First-principles data

1. hexagonal MnTe (P63/mmc), +3% biaxial strain in the (11-20) plane: DFT (PBEsol) computed band gap 0.00 eV; vs experimental value: MnTe (P63/mmc): band gap = 1.3 eV (roughly, an indirect gap, at liquid-helium temperature, on a bulk sample)
2. monoclinic NbPt3S6Se2 (P2/m), at 6 GPa: PBE+D3(BJ) computed band gap 0.00 eV
3. InGa3As3Sb (Amm2): TPSS computed band gap 0.00 eV
4. HfSnS2Se2 (Cm): DFT (r2SCAN) computed band gap 0.22 eV
5. rhombohedral ordered In0.5Al0.5As (R3m), at 8 GPa: GW (G0W0@PBEsol) computed band gap 1.45 eV
6. rhombohedral ordered AlP0.5As0.5 (R3m): HSE06@PBE computed band gap 2.03 eV
7. fcc Zn: LAK computed band gap 0.00 eV; vs experimental value: Zn (P63/mmc): band gap = 0 eV (a metal, no gap)
8. SnGeTiSiO8 (Imm2), on the lattice of SnGeHfSiO8: hybrid DFT (HSE06) computed band gap 3.40 eV
9. W3Mo (P2/m): SCAN computed band gap 0.00 eV
10. orthorhombic NiPtSi2 (Pmc21), +1% biaxial strain in the (010) plane: DFT (PBEsol) computed band gap 0.00 eV
11. rhombohedral GaInS6Sc2 (R3): DFT-LDA computed band gap 1.51 eV
12. rock-salt CNb (Fm-3m), -4.5% biaxial strain in the (111) plane, other dimensions held: DFT (PBE) computed band gap 0.00 eV; vs experimental value: unstrained CNb (Fm-3m): band gap = 0 eV (a metal, no gap)